First-principles data

| Crystal | Symmetry | System | Method | Remark | Result | expt. |
|---|---|---|---|---|---|---|
| Sc2Ni3P4 | P-4m2 | - | DFT-r2SCAN | - | shear modulus 84 GPa; Young's modulus 213 GPa | - |
| Cs2S3 | Cmc21, no. 36 | - | r2SCAN+rVV10 | - | volume 33.4 Å³/atom | volume 34.21 Å³/atom (diffraction) |
| TiHg12Mg3S16 | I-43m, no. 217 | (211) facet | r2SCAN+rVV10 | perhaps lowered by a distortion | surface energy 0.43 J/m2 | - |
| chalcopyrite ZnGeAs2 | I-42d, no. 122 | neutral Zn vacancy, Zn-rich | r2SCAN+rVV10 | - | formation energy 2.06 eV | - |
| Co2TaB4 | Immm, no. 71 | (110) facet, no spin | DFT-r2SCAN | - | surface energy 2.64 J/m2 | - |
| Ru2YB2 | Fddd, no. 70 | (101) facet | DFT-r2SCAN | - | adsorption energy of whole H2O in r2SCAN -1.14 eV | - |
| Zr7Hf8AuO32 | P1, no. 1 | - | DFT-r2SCAN | - | volume 11.3 Å³/atom | - |
| AlGa2Te3 | C2/m, no. 12 | neutral Al vacancy | r2SCAN+rVV10 | - | change of the net moment by a vacancy 0.00 μB | - |
| AlGaAg2Te4 | I-4, no. 82 | (110) facet | DFT-r2SCAN | on (110), nearest to Te | barrier to splitting gaseous H2 in r2SCAN 1.05 eV; transition-state energy for splitting H2 in r2SCAN 1.05 eV | - |
| ScDySb | P4/nmm, no. 129 | - | DFT-r2SCAN | 4f moments left out; the magnetic order is undecided | largest atomic moment 0.29 μB; magnetisation 0.05 T; size of the spin polarisation at Fermi level 24 %; lead of parallel spins over the best other order 1 meV per magnetic atom | - |
| MgHf2Ni9 | P4/mmm | - | DFT-r2SCAN | - | volume 12.3 Å³/atom | - |
| NbBi3O7 | C2221, no. 20 | Li interstitial defect | the study of a defect (r2SCAN, against HSE06's band edges, with one trapped carrier's self-interaction removed) | - | defect's formation energy in mid-gap, under the growth that favours it 0.55 eV; interstitial's formation energy in mid-gap, from its element -1.94 eV | - |
| ScNbN2 | R-3m | - | DFT-r2SCAN | - | density 6.32 g/cm³; cohesive energy 6.74 eV/atom; states at Fermi level 0.361 per eV per atom | - |
| α-Ge3N4 | - | (0001) facet | DFT-r2SCAN | about 0.3 eV less on a face of like energy | semilocal electron affinity 4.08 eV; semilocal ionisation energy 6.89 eV | - |
| CaSbO3 | R3, no. 146 | - | G0W0 from r2SCAN, before the exciton | - | calculated band gap by G0W0, before the exciton 3.64 eV | - |
| Sb2TeSe2 | R-3m, no. 166 | - | r2SCAN+rVV10 | - | formation energy -0.19 eV/atom | - |
| Ta2CuLiO6 | R3, no. 146 | - | DFT-r2SCAN | - | volume 10.8 Å³/atom | - |
| NiErO3 | Pnma, no. 62 | - | DFT-r2SCAN | - | formation energy -2.58 eV/atom | - |
| GeSiSe3 | P21/c, no. 14 | - | r2SCAN+D4 | - | barrier to sliding 3.59 meV/Å² | - |
| MoTi4N4 | I4/m, no. 87 | - | DFT-r2SCAN | - | volume 10.4 Å³/atom | - |
| ZnMg2O3 | Immm, no. 71 | - | DFT-r2SCAN | - | calculated least direct gap 4.38 eV | - |
| CuAu-ordered AlInAs2 | - | (112) facet | DFT-r2SCAN | on (112), with the saddle 0.41 eV below the gas | barrier to splitting gaseous NH3 in r2SCAN 0.00 eV | - |
| NiPr2BaO5 | Immm, no. 71 | - | r2SCAN+U+rVV10 | - | density 6.86 g/cm³; energy above competing phases -25 meV/atom | - |
| ZnCu2SiTe2S2 | C2, no. 5 | - | DD-r2SCANH with spin-orbit coupling | - | excess of the least direct gap over the band gap by DD-r2SCANH 0.01 eV | - |
| IrSr4O6 | R-3c, no. 167 | (11-20) facet | DFT-r2SCAN | - | adsorption energy of H on an anion -0.83 eV | - |
| RhLa3Se2 | I4/mmm, no. 139 | - | DFT-r2SCAN | - | volume 28.2 Å³/atom | - |
| Nb4WSi3 | I4/mcm | - | DFT-r2SCAN | - | net magnetic moment 0.00 μB/atom | - |
| PbSb2O6-type CaSb2O6 | P-31m, no. 162 | - | a hybrid's calculation of manganese's light (HSE06 ΔSCF on r2SCAN+U's structure, scaled to measurement) | - | energy of Mn²⁺'s emission 2.474 eV | - |
| perovskite-type Rh3YB | Pm-3m, no. 221 | compare: elements | DFT (LDA) | - | volume in LDA 13.96 Å³ per atom; formation energy in LDA -0.787 eV per atom; largest moment on an atom in LDA 0.00 μB | volume 14.44 Å³/atom (diffraction) |
| WTeSe | C2/m, no. 12 | - | r2SCAN+rVV10 | - | bulk modulus 45 GPa | - |
| MgCd4S5 | I-4m2 | (100) surface | r2SCAN+rVV10 | - | surface energy 0.62 J/m2 | - |
| Cr3LiO8 | Pnnm, no. 58 | (100) facet | r2SCAN+U | - | adsorption energy of H on an anion -0.91 eV | - |